## LaNi2Zn5 (space group Immm, orthorhombic), (010) surface plane, 10.8 Å film
DFT-PBEsol results
computed bandgap energy: 0.0 eV

## MoTlOI4 (space group C2, monoclinic), 2D slab, 2 layers
DFT (LDA) results
remark: not the ground state
maximum local spin moment: 0.623 μB

## Mo2V2S3Se5 (space group Pm, monoclinic), Bi on the vanadium site (Bi(V)) (site 2 of 2), 1 in 4
r2SCAN+D3(BJ) results
a: 5.876 Å
unit-cell parameter b: 3.301 Å
c: 12.62 Å
⟨d_NN⟩ (dopant site, 6-fold coordination): 2.725 Å
volumetric strain based on volume per atom: 6.773 %

## Fe3B4 (space group Immm, orthorhombic)
DFT-HSE06 results
remark: doubtful: it includes the strain energy of another functional's geometry
E_form: 0.0 eV per atom

## fcc Cu, Mn on a lattice site (Mn(Cu)), 12.5% Mn
PBEsol+SOC results
electronic density of states near the Fermi level (within about 0.4 eV): 0.477 states/eV per atom
net μ_spin per cell: 3.961 μB
maximum local spin moment: 3.622 μB
maximum absolute m_orb over all atomic sites: 0.008 μB

## half-Heusler MnIrSn
TM results
mean atomic volume: 19 Å^3/atom
expt.: volume = 19.69 Å³/atom (diffraction)

## Ni2Sn3 (space group R-3c, rhombohedral), (10-11) surface plane, 10.5 Å film
DFT-PBEsol results
electronic density of states near the Fermi level (within about 0.2 eV): 0.528 states/eV per atom

## WTi2VC4 (space group C2/m, monoclinic), (010) surface plane, 6.0 Å film
DFT-r2SCAN results
electronic density of states near the Fermi level (within about 0.2 eV): 0.493 states/eV per atom

## Ti7Cr6 (space group R-3m, rhombohedral), (10-11) surface plane, 4.1 Å film
DFT-r2SCAN results
computed bandgap energy: 0.0 eV

## MgZn5O6 (space group P2, monoclinic)
DFT-PBEsol results
remark: doubtful: it relaxed to a cell whose proportions differ from the given one's by over 8%
computed largest energy gap near the Fermi level: 1.004 eV
computed HOMO-LUMO energy gap ΔE_HL: 1.004 eV

## Ti2MoAu (space group Fm-3m, cubic)
PET-OMAD-S (machine-learned potential) results
Voigt–Reuss–Hill shear modulus: 59.50 GPa
E_VRH: 160.2 GPa
elastic modulus C11: 233.8 GPa
elastic modulus C12: 143.5 GPa
elastic modulus C44: 71.60 GPa
Poisson's ratio (Hill): 0.346

## K2UO4 (space group I4/mmm, tetragonal)
DFT-HSE06 results
computed bandgap energy: 4.0 eV